1. RbVCl6 (C2/c): HSE06 hybrid DFT calculated lowest direct bandgap 1.87 eV
2. V2TiO7 (No. 205): r2SCAN meta-GGA calculated lowest direct bandgap 2.42 eV
3. RuFeTiSi (No. 129): HSE06 hybrid DFT calculated lowest direct bandgap 1.24 eV
4. CsGaP2 (Cmme): HSE06 hybrid DFT calculated lowest direct bandgap 1.08 eV
5. KBiO3 (R-3c): r2SCAN meta-GGA calculated lowest direct bandgap 0.21 eV
6. BaLi4Se3 (No. 166): HSE06 hybrid DFT calculated lowest direct bandgap 3.59 eV
7. ZnSi2Te (No. 122): HSE06+D3 calculated lowest direct bandgap 0.62 eV, calculated E_g^SOC 0.21 eV, calculated density 4.37 g/cm^3, signed distance to the hull of all other phases (positive above) 669 meV per atom
8. AgBa2AsTe (No. 194): HSE06 hybrid DFT calculated lowest direct bandgap 1.17 eV
9. NbTiBaRbO6 (No. 160): HSE06 hybrid DFT calculated lowest direct bandgap 3.92 eV, calculated E_g^SOC 3.90 eV
10. TaHf2GaO8 (No. 121): HSE06 hybrid DFT calculated lowest direct bandgap 5.37 eV
11. P (Cmcm), no spin: HSEsol calculated lowest direct bandgap 2.22 eV, calculated density 2.38 g/cm^3 [expt.: P (black phosphorus (orthorhombic), Cmce): band gap 0.33 eV (4.4 K, scanning tunneling spectroscopy); P (white (cubic), I-43m): density 1.82 g/cm³]
12. hexagonal barium cobaltite: HSE06 hybrid DFT calculated lowest direct bandgap 2.60 eV
13. Cd4SbP3 (No. 4): HSE06 hybrid DFT calculated lowest direct bandgap 1.02 eV
14. ε-VO(PO4) (Cc): HSE06 hybrid DFT calculated lowest direct bandgap 3.33 eV
15. PbSiF6 (C2/c): HSE06 hybrid DFT calculated lowest direct bandgap 7.54 eV, calculated E_g^SOC 6.78 eV
16. CuTlS (No. 129): HSE06 hybrid DFT calculated lowest direct bandgap 1.39 eV
17. Ca2O2F2 (No. 15): HSE06 hybrid DFT calculated lowest direct bandgap 6.28 eV
18. ZnK4SeS2 (No. 2): HSE06 hybrid DFT calculated lowest direct bandgap 2.85 eV, calculated density 2.56 g/cm^3, signed distance to the hull of all other phases (positive above) 39 meV per atom
19. chalcopyrite beryllium silicon nitride: HSE06 hybrid DFT calculated lowest direct bandgap 4.87 eV, calculated density 3.27 g/cm^3, signed distance to the hull of all other phases (positive above) -137 meV per atom [expt.: BeSiN2 (wurtzite, P63mc): density 3.24 g/cm³ (calculated from lattice parameters, X-ray)]
20. TiNb2O6 (P42/mnm): HSE06 hybrid DFT calculated lowest direct bandgap 0.63 eV
21. BSF (No. 58): HSE06+D3 calculated lowest direct bandgap 5.16 eV, calculated density 2.59 g/cm^3
22. ThGa4SrN6 (No. 8): DFT (PBEsol) calculated lowest direct bandgap 2.15 eV
23. In2Ru3Sb5 (No. 217): r2SCAN+rVV10 calculated lowest direct bandgap 0.60 eV
24. Ca2(CO3)F2 (Pbcn): HSE06 hybrid DFT calculated lowest direct bandgap 7.41 eV